[PBE] In6 Mo1 Ta1 (P4/mmm), +1% (100) biaxial strain: unit-cell parameter c = 9.485 angstrom, density = 9.455 g cm⁻³, mean nearest-neighbour (NN) spacing = 2.991 angstrom, d_min(Ta–first shell) = 2.990 angstrom, longest Ta–neighbour distance in the first coordination sphere = 3.224 angstrom, strain along the (100) plane normal = -0.962 %
[LDA] Hf1 Mo1 Se4 (P2/m), cell parameters taken from HfVSe₄: total magnetic moment per atom = 0.00 μB per atom
[PBEsol] rock-salt aluminum nitride: G_Hill = 228.1 GPa, Hill Young's modulus EH = 530.9 GPa, energy difference ΔE with respect to the zincblende phase = 80.26 meV/atom, VRH Poisson's ratio = 0.164, isotropic aggregate VP = 11.74 km/s [measured: AlN (P63mc): shear modulus = 135 GPa (isotropic average of measured elastic constants), Young's modulus = 320 GPa (ceramic), longitudinal speed of sound = 10400 m/s (single crystal, thickness extensional mode); AlN (hexagonal, P63mc): Poisson's ratio = 0.25 (ceramic)]
[LDA] Ni1 Sb2 Zn1 (P-3m1), cell parameters taken from AuNiSb₂: calculated electronic band gap = 0.00 eV
[PET-OMAD-S+D3(BJ) (machine-learned potential)] Hf3Si3N8 (Imm2), at 4 GPa: average volume per atom = 10.6 Å³/atom
[PBEsol] Cd2 Pb1 Se3 (I-4m2): formation energy = -0.44 eV/atom
[HSE06@PBE] Ge1 S1 Se1, nanosheet, cell parameters taken from SnSSe: calculated electronic band gap = 1.10 eV
[PET-OMat-S (machine-learned potential)] Nb1 Ni1 Si1 (F-43m) (remark: without LO-TO splitting): highest Γ-point phonon frequency = 296 cm^-1
[MACE-MPA-0 (machine-learned potential)] Cd2 Mn3 O5 (I4/mmm): B0 = 153 GPa
[r2SCAN+D4] Be1 Cd4 Se8 Zn3 (Pm): hole effective mass mh* harmonically averaged over directions = 0.368 m₀
[MACE-MPA-0 (machine-learned potential)] Bi1 Co3 In1 S2 (R-3m), -3% (0001) biaxial strain: energy relative to the unstrained structure = 15.12 meV/atom, mean in-plane normal stress in the tension-positive convention = -5.177 GPa
[LDA] Mo1 Nb1 P3 Ta1 (P-6): average volume per atom = 14.8 Å³/atom
[r2SCAN] N5 Nb1 Ti4 (R-3m): average volume per atom = 9.7 Å³/atom
[PBEsol] Co3 Ta1 Ti2 (P4/mmm), cell parameters taken from Ti₂TaRu₃: density of states within about 0.2 eV of the Fermi energy = 1.018 states/eV per atom, spin polarization P close to the Fermi level = 34.68 %, maximum local spin moment = 1.211 μB
[rSCAN] ordered Ba₀.₅Sr₀.₅RuO₃ (Fm-3m): density of states within about 0.2 eV of the Fermi energy = 0.276 states/eV per atom, spin polarization P close to the Fermi level = -54.68 %, maximum local spin moment = 1.419 μB
[optB88-vdW] ordered Zn₀.₅Hg₀.₅S (P3m1): elastic stiffness constant C13 = 43.61 GPa, elastic stiffness constant C33 = 117.0 GPa, elastic stiffness constant C44 = 17.76 GPa, VRH Poisson's ratio = 0.352, isotropic aggregate VP = 3.900 km/s, aggregate shear-wave velocity VS = 1.864 km/s
[PET-OMat-S (machine-learned potential)] Al2 O6 Pb1 Sr1 (Imm2), at 3 gigapascals: average volume per atom = 10.9 Å³/atom
[PBEsol] ordered Mg₀.₅Zn₀.₅S₀.₇₅Se₀.₂₅ (P3m1), +0.8% (0001) biaxial strain: strain along the (0001) plane normal = -0.636 %
[PBEsol] C5 Mo1 Si4 (P3m1): density of states within about 0.2 eV of the Fermi energy = 0.164 states/eV per atom
[LDA] K₂Se₃ (potassium triselenide) (Cmc2₁), (010) biaxial strain, ε∥ = -3%, ε⊥ = 0: min. optical phonon freq. at Γ (imag. as negative) = 65.09 cm^-1
[r2SCAN+D3(BJ)] Ge1 Te4 Zr1 (Cmc2₁), -2.4% [001] uniaxial strain: average volume per atom = 29.5 Å³/atom [measured: unstrained Ge1 Te4 Zr1 (Cmc21): volume = 29.04 Å³/atom (150 K, diffraction)]
[PET-MAD-S 1.6 (machine-learned potential)] Al3 Ga4 P7 (R3m): G_Hill = 48.16 GPa, Hill Young's modulus EH = 120.2 GPa, VRH Poisson's ratio = 0.247, estimated Vickers hardness (empirical correlation) = 7.272 GPa, isotropic aggregate VP = 6.534 km/s, aggregate shear-wave velocity VS = 3.786 km/s
[rSCAN] Cl4 Cs1 La1 (R-3m), at 3 gigapascals: average volume per atom = 30.6 Å³/atom
[PBE] Mn1 O3 V1 (R-3), at 3 gigapascals (remark: doubtful): density of states within about 0.2 eV of the Fermi energy = 0.379 states/eV per atom, spin polarization P close to the Fermi level = -78.40 %
[SevenNet-0 (machine-learned potential)] ordered Mg₀.₂₅Zn₀.₇₅S₀.₅Se₀.₅ (P3m1): average volume per atom = 22.7 Å³/atom
[PBE] In3 P1 Sb2 (I-4m2), +1% (001) biaxial strain: calculated electronic band gap = 0.00 eV
[PBEsol] Cd1 Pb3 Se4 (C2/m), -1.5% (100) biaxial strain: average volume per atom = 26.5 Å³/atom
[MACE-MPA-0 (machine-learned potential)] Ca2 O6 Pb1 Zr1 (Fm-3m): formation energy = -2.43 eV/atom
[MACE-MPA-0 (machine-learned potential)] Cd2 Pt1 (Fm-3m): formation energy = -0.24 eV/atom
[PET-OMat-S (machine-learned potential)] PtPdSi2 (P4/mmm) (remark: without LO-TO splitting): highest Γ-point phonon frequency = 302 cm^-1
[PBE] Fe3 Mn3 Sc1 Sn6 (P6mm), +0.75% (0001) biaxial strain: average volume per atom = 17.6 Å³/atom
[PBEsol] Ga2 O5 Si1 (Pnma), -3% (010) biaxial strain: calculated electronic band gap = 3.16 eV